Calculated properties

| Crystal | Space group | System | expt. | Functional | Remark | Result |
|---|---|---|---|---|---|---|
| KInF4 (potassium tetrafluoroindate) | I4/mcm | - | - | SevenNet-0 (machine-learned potential) | doubtful | G_VRH 23.53 GPa; isotropic Young's modulus in the Voigt–Reuss–Hill (VRH) scheme 63.60 GPa; elastic modulus C11 142.2 GPa; elastic modulus C12 51.63 GPa; elastic modulus C13 33.88 GPa; elastic modulus C33 122.9 GPa |
| monoclinic hafnium dioxide | P21/c | biaxially strained by -0.5% in the (010) plane | - | GGA-PBE | - | electron effective mass m* 1.24 mₑ |
| InSe | - | sheet, +0.75% biaxial strain in its plane | - | MS2 | - | hole conductivity effective mass (directional harmonic mean) 4.126 mₑ |
| MgTa2O6 (magnesium ditantalate) | P42/mnm | - | - | GGA-PBEsol | - | heat of formation -2.9 eV atom⁻¹ |
| B2NAs | P-6m2 | - | - | r2SCAN+rVV10 | - | mean atomic volume 14 Å^3/atom |
| GeSi5N8 | Pm | - | - | GGA-PBEsol | - | shortest Si nearest-neighbour distance 1.720 Å; longest Si–neighbour distance in the first coordination sphere 1.758 Å |
| W3Mo2 | C2/m | biaxially strained by +1% in the (010) plane | - | GGA-PBEsol | - | average DOS within approximately ±0.2 eV of the Fermi level 0.530 states/eV per atom |
| GeSe (germanium(II) selenide) | - | atomically thin sheet | - | r²SCAN | - | ionization potential 4.6 eV |
| SrAl2SnO6 | I-42m | - | - | MACE-MPA-0 (machine-learned potential) | - | mean atomic volume 11 Å^3/atom |
| Cu2FeGeS4 | I-42m | - | - | GGA-PBE | - | net magnetization 0.5 Bohr magnetons per atom |
| Y2VB2 | P42/mnm | - | - | GGA-PBE | - | heat of formation -0.1 eV atom⁻¹ |
| PbGeSSe | Amm2 | - | - | DFT-LDA | - | mean atomic volume 23 Å^3/atom |
| ZrTi3Si4 | Pmmm | under uniaxial strain of -1% in the [100] direction | - | GGA-PBEsol | - | average DOS within approximately ±0.2 eV of the Fermi level 0.585 states/eV per atom; E_strain 0.688 meV per atom; longitudinal stress in uniaxial tension (+) or compression (−) -1.245 GPa |
| MoPb2 | P6422 | -1.5% uniaxial strain along [1-100] | - | GGA-PBE | - | mean atomic volume 22 Å^3/atom |
| PdCoSi4 | P4/mmm | biaxially strained by +1.5% in the (001) plane | - | DFT-LDA | - | average DOS within approximately ±0.2 eV of the Fermi level 0.213 states/eV per atom |
| VMoO5 | I4mm | on the lattice of HfMoO5 | - | optB88-vdW | - | average DOS within approximately ±0.2 eV of the Fermi level 0.384 states/eV per atom |
| Pt2GeSi | Pmc21 | - | - | PET-OMat-S (machine-learned potential) | - | mean atomic volume 16 Å^3/atom |
| PdCoAl4 | R-3m | under 10 GPa | - | GGA-PBEsol | - | average DOS within approximately ±0.2 eV of the Fermi level 0.449 states/eV per atom |
| LiAs | P212121 | at 3 GPa | - | GGA-PBEsol | doubtful | unit-cell edge length b 5.893 Å; lattice parameter c 8.685 Å |
| Hf2Ti3N5 | Immm | biaxially strained by +0.8% in the (001) plane | - | r²SCAN | - | longest Hf–neighbour distance in the first coordination sphere 2.250 Å; strain perpendicular to the (001) plane -0.515 % |
| tetragonal caesium lead iodide | - | - | CsPbI3 (Pnma): formation enthalpy -538.9 kJ/mol (solution calorimetry in DMSO) | GGA-PBEsol | doubtful: it includes the strain energy of another functional's geometry | heat of formation -1.2 eV atom⁻¹ |
| La3LuO6 | Cm | - | - | MACE-MPA-0 (machine-learned potential) | - | heat of formation -3.6 eV atom⁻¹ |
| Ba2ZnWO6 | Fm-3m | +2.4% uniaxial strain along [110] | - | HSE06@PBE | - | theoretical smallest valence-to-conduction band gap at the same k-point 4.913 eV |
| BaCaYSbO6 | F-43m | - | - | GGA-PBE | - | mean atomic volume 15 Å^3/atom |
| SnPtS4 | P-3m1 | biaxially strained by +2.25% in the (0001) plane | - | PBE+D3(BJ) | - | hole conductivity effective mass (directional harmonic mean) 0.907 mₑ; E_strain 10.49 meV per atom; average in-plane normal stress (+ tensile, − compressive) 3.720 GPa |
| Rb5NaSe3 | P-62m | - | - | GGA-PBE | - | lattice constant a 9.362 Å; lattice parameter c 5.059 Å; D_calc 2.971 g/cm3; average nearest-neighbor distance ⟨d_NN⟩ 3.186 Å |
| B2NP | P-6m2 | - | - | DFT-LDA | - | mean atomic volume 12 Å^3/atom |
| In6Te | R-3m | - | - | GGA-PBEsol | - | heat of formation 0.1 eV atom⁻¹ |
| TiPd2Zn | P4/mmm | biaxially strained by +1% in the (001) plane | - | PET-OMAD-S (machine-learned potential) | - | mean atomic volume 15 Å^3/atom |
| InGa | R-3m | - | - | WC | doubtful: it includes the strain energy of another functional's geometry | energy per atom referenced to the C2/m structure -1.14 meV per atom |
| Ca2TiSnO6 | P4/mmm | - | - | SevenNet-0 (machine-learned potential) | without LO-TO splitting | highest optical phonon frequency at Γ 825 cm^-1 |
| Li4AgF5 | I4/mmm | - | - | GGA-PBE | - | hole conductivity effective mass (directional harmonic mean) 1.035 mₑ |